Simulation summary

## PbTaNbV2O11 in R3m, +2% biaxial strain in the (0001) plane
HSE06 results
computed minimum direct band gap: 3.839 eV

## tetragonal MgScIn6 in P4/mmm, #123
PET-OMat-S (machine-learned potential) results
formation energy per atom: -0.17 eV/atom

## rhombohedral barium stannate in R-3, #148
MACE-MPA-0 (machine-learned potential) results
compression modulus: 84 GPa
experiment: BaSnO3 (cubic perovskite, Pm-3m): bulk modulus = 178 GPa (powder, high-pressure x-ray diffraction)

## MgAg2MnO4 in P2/m, -2.25% biaxial strain in the (001) plane
LDA results
maximum local spin moment: 2.639 μ_B

## orthorhombic Cu3SbS4 in Amm2, #38, Ima2 order
HSE06 results
remark: doubtful: it includes the strain energy of another functional's geometry
relative energy vs. P-43m ordering: 106.8 meV/atom

## In5AsSb4 in Cmmm
HSE06 results
D(E) averaged from about 0.2 eV below to about 0.2 eV above EF: 0.367 states/eV per atom

## TlYbBr3 in Pm-3m
HSE06 results
remark: doubtful: two programs disagree under PBEsol
average nearest-neighbor distance: 3.047 Å
lattice constant a: 5.628 Å
avg. NN distance at the Tl site (12 neighbors): 3.979 Å

## Ga2Al3P5 in R3m, +3.6% uniaxial strain along [11-20], other dimensions held
PBEsol results
directional harmonic mean hole mass ⟨1/mh*⟩⁻¹: 0.299 m0
energy relative to the unstrained structure: 12.24 meV/atom
axial stress under uniaxial loading (tensile positive): 5.297 GPa

## trigonal TlRuCrO6 in P312, #149
SevenNet-0 (machine-learned potential) results
elastic stiffness coefficient c44: 8.96 GPa
Poisson's ratio (Voigt–Reuss–Hill average): 0.418
longitudinal acoustic velocity (polycrystalline average): 3.797 km/s
speed of sound (shear waves, polycrystal): 1.425 km/s
θD from the mean sound velocity: 208.4 K

## monoclinic ZrRuSi in P21/m, #11
HSE06 results
formation energy per atom: -1.04 eV/atom

## orthorhombic VFeAs2 in Pmc21, #26
r²SCAN results
density ρ: 7.184 g/cm³
average nearest-neighbor distance: 2.398 Å
lattice constant a: 3.368 Å
lattice parameter b: 6.118 Å
c lattice constant: 5.759 Å
avg. NN distance at the Fe site (10 neighbors): 2.655 Å

## monoclinic Rh4NiPtAl6 in C2/m, #12
HSE06 results
compression modulus: 205 GPa

## tetragonal CoPt2Pd2 in I4/mmm, #139
EAM (force field) results
G_VRH: 62.28 GPa
VRH-averaged elastic modulus E: 172.0 GPa
elastic stiffness coefficient c11: 354.1 GPa
elastic stiffness coefficient c12: 176.2 GPa
elastic stiffness coefficient c13: 213.5 GPa
elastic stiffness coefficient c33: 261.2 GPa

## tetragonal TeSe2 in P41212, #92
HSE06+D3(BJ) results
formation energy per atom: 0.14 eV/atom

## rhombohedral ordered Hg0.4Zn0.6Se0.8Te0.2 in R3m, #160, at 6 GPa
SOGGA results
computed band gap: 0.00 eV

## monoclinic Au4Ag2Li3 in C2/m, #12, on the lattice of Au4Cu2Li3
PBEsol results
D(E) averaged from about 0.2 eV below to about 0.2 eV above EF: 0.237 states/eV per atom

## rhombohedral Hg4Cd3Se2Te5 in R3m, #160
PBEsol results
mean atomic volume: 32.7 Å³/atom

## Cd7S6Te in R-3m
r²SCAN results
D(E) averaged from about 0.4 eV below to about 0.4 eV above EF: 0.092 states/eV per atom

## orthorhombic Pd2B in Pnnm, #58, -2.4% uniaxial strain along [010], other dimensions held
AM05 results
D(E) averaged from about 0.2 eV below to about 0.2 eV above EF: 0.271 states/eV per atom

## cubic Ir21B6Sn2 in Fm-3m, #225, at 10 GPa
r²SCAN results
computed band gap: 0.00 eV

## rhombohedral ordered CdS0.2Se0.2Te0.6 in R3m, #160, +3% biaxial strain in the (0001) plane
LDA results
computed minimum direct band gap: 0.183 eV

## monoclinic ordered Tl2Cd0.5Hg0.5Se2 in P2/m, #10
PBEsol results
formation energy per atom: -0.24 eV/atom

## cubic ScPt7 in Fm-3m, #225
PET-OMAD-S (machine-learned potential) results
longitudinal acoustic velocity (polycrystalline average): 4.259 km/s
speed of sound (shear waves, polycrystal): 2.028 km/s
θD from the mean sound velocity: 274.2 K

## monoclinic ordered Ti0.5Zr0.5N in C2/m, #12
PET-OMAD-S (machine-learned potential) results
mean atomic volume: 10.6 Å³/atom